trigonal ZrSn$_2$S$_2$Se$_4$ [P3m1] | HSE06+D3(BJ) | volume: 23 Å³/atom
cubic RhPdCuAl [F-43m], +3% isotropic strain within the (111) plane | mBEEF | volume: 14 Å³/atom
rhombohedral InAlPAs [R3m] | PBEsol | volume: 24 Å³/atom
monoclinic Hf$_3$ZnCd$_2$Ga$_6$ [C2/m] | PBEsol | volume: 17 Å³/atom
trigonal H$_2$AsPZrO$_6$ [P3] | LDA | volume: 12 Å³/atom
FeSi-type chromium monosilicide | MACE-MPA-0 (machine-learned potential) | volume: 13 Å³/atom [measured: volume = 12.33 Å³/atom (diffraction)]
orthorhombic SrB$_2$Se$_4$ [Cccm] | PET-OMAD-S+D3(BJ) (machine-learned potential) | volume: 21 Å³/atom
MgPb5 [P-62m] | SevenNet-0 (machine-learned potential) | volume: 30 Å³/atom